Hf1 Se6 Sn2 (R3̄), uniaxial strain ε = +2.4% along [112̄0] by r2SCAN+D3(BJ) (remark: without LO-TO splitting) → highest zone-center phonon 235 cm-1
ordered Mg₀.₂₅Cd₀.₂₅Hg₀.₅Se (I4̄2m), uniaxial strain ∥ [100]: +1.6%, transverse dimensions constant by r2SCAN (remark: without LO-TO splitting) → highest zone-center phonon 266 cm-1
TiRuGe (P63/mmc) by PET-OMAD-S (machine-learned potential) (remark: without LO-TO splitting) → highest zone-center phonon 313 cm-1
HfPt (P4/nmm) by PBEsol (remark: without LO-TO splitting) → highest zone-center phonon 151 cm-1
Ca2 Ga2 In1 (Immm) by PBEsol (remark: without LO-TO splitting) → highest zone-center phonon 206 cm-1
Ag1 Cu5 (P4/mmm), uniaxial strain ε = -0.75% along [110] by PET-OMAD-S (machine-learned potential) (remark: without LO-TO splitting) → highest zone-center phonon 246 cm-1
Ge1 S2 (I4̄2d), (110) biaxial strain, ε = -1.2% by PBEsol (remark: without LO-TO splitting) → highest zone-center phonon 400 cm-1
PdCoO₂ delafossite, (101̄0) biaxial strain, ε = -0.8% by PET-OMat-S (machine-learned potential) (remark: without LO-TO splitting) → highest zone-center phonon 698 cm-1 [measured: unstrained PdCoO2 (delafossite, R-3m): highest zone-centre phonon 730 cm⁻¹ (single crystal)]
rhombohedral Sb, sheared by +3.38% between the [11̄00] and [0001] axes by PBEsol (remark: without LO-TO splitting) → highest zone-center phonon 140 cm-1 [measured: unstrained Sb (rhombohedral beta-phase (grey arsenic type), R-3m): highest zone-centre phonon 149.2 cm⁻¹ (Raman spectroscopy)]
Ag2 Se2 Sr1 (P3̄m1) by vdW-DF-C09 (remark: without LO-TO splitting) → highest zone-center phonon 172 cm-1
C2 Ga1 Si1 Ti4 (P6̄m2) by PBEsol (remark: without LO-TO splitting) → highest zone-center phonon 658 cm-1
Al1 O4 W1 (C2/m), (010) biaxial strain, ε = +0.5% by HSE06 (remark: without LO-TO splitting) → highest zone-center phonon 898 cm-1
Cu1 Pt1 Rh2 (Cmmm) by PET-MAD-S 1.6 (machine-learned potential) (remark: without LO-TO splitting) → highest zone-center phonon 248 cm-1
K2 Li2 O4 Pt1 (C2/m), uniaxial strain ∥ [001]: +1%, transverse dimensions constant by r2SCAN (remark: without LO-TO splitting) → highest zone-center phonon 708 cm-1
Co4 Zn1 (I4/m), pressure: 12 GPa by r2SCAN (remark: without LO-TO splitting) → highest zone-center phonon 299 cm-1
As2 O1 S1 Se1 (P1), (010) biaxial strain, ε = -0.8% by HSE06+D3(BJ) (remark: without LO-TO splitting) → highest zone-center phonon 758 cm-1
Ba2 O1 Sn1 Sr1 (P4/mmm) by LDA (remark: without LO-TO splitting) → highest zone-center phonon 233 cm-1
Te1 Zn1 (P6₄22) by SevenNet-0+D3(BJ) (machine-learned potential) (remark: without LO-TO splitting) → highest zone-center phonon 179 cm-1 [measured: Te1 Zn1 (zinc blende, F-43m): highest zone-centre phonon 177 cm⁻¹ (single crystal, 300 K, off-resonance Raman)]
Ag2 Mg2 P4 Sr3 (P3̄m1), (101̄0) in-plane biaxial strain of +2%, no out-of-plane cell relaxation by PBEsol (remark: without LO-TO splitting) → highest zone-center phonon 320 cm-1
CsCl-type FeSi, (001) in-plane biaxial strain of +3%, no out-of-plane cell relaxation by LDA (remark: without LO-TO splitting) → highest zone-center phonon 282 cm-1 [measured: unstrained FeSi (cubic, P213): highest zone-centre phonon 466 cm⁻¹ (single crystal, 20 K, infrared reflectivity with Kramers-Kronig analysis)]
Br1 Cl2 Ga1 (C2/m), pressure: 4.5 GPa by HSE06+D3 (remark: without LO-TO splitting) → highest zone-center phonon 452 cm-1
ordered Cd₀.₂Mg₀.₈O (I4̄m2), sheared by +2.25% between the [001] and [100] axes by PBEsol (remark: without LO-TO splitting) → highest zone-center phonon 634 cm-1
rocksalt NaBr, pressure: 3 GPa by PBEsol (remark: without LO-TO splitting) → highest zone-center phonon 176 cm-1 [measured: NaBr (Fm-3m): highest zone-centre phonon 135 cm⁻¹ (film, far-infrared transmission)]
As2 Cs1 Ta1 (I4̄2d) by HSE06 (remark: without LO-TO splitting) → highest zone-center phonon 325 cm-1
Ba2 Rh1 (P3̄m1), cell parameters taken from Ba₂Au by SOGGA (remark: without LO-TO splitting) → highest zone-center phonon 93 cm-1
Cu4Si (I4/m), +1.5% uniaxial strain along [001] by HSE06 (remark: without LO-TO splitting) → highest zone-center phonon 265 cm-1
As1 Ga2 Te1 (R3̄m) by PBEsol (remark: without LO-TO splitting) → highest zone-center phonon 174 cm-1
Pb3 S4 Sn1 (R3̄m), (0001) biaxial strain, ε = +2.4% by r2SCAN (remark: without LO-TO splitting) → highest zone-center phonon 228 cm-1
Cl6 Pb1 Rh1 (R3̄m) by SevenNet-l3i5 (machine-learned potential) (remark: doubtful: it relaxed to a cell whose proportions differ from the given one's by over 8%; without LO-TO splitting) → highest zone-center phonon 300 cm-1
P5 Y1 (P2₁/m), uniaxial strain ∥ [010]: +1.6%, transverse dimensions constant by MACE-MPA-0 (machine-learned potential) (remark: without LO-TO splitting) → highest zone-center phonon 366 cm-1
Al1 Hf2 Ni1 (Pmm2) by PET-OMat-S (machine-learned potential) (remark: without LO-TO splitting) → highest zone-center phonon 332 cm-1
Ga1 La1 Y1 Zn1 (F4̄3m) by PET-OMAD-S (machine-learned potential) (remark: without LO-TO splitting) → highest zone-center phonon 142 cm-1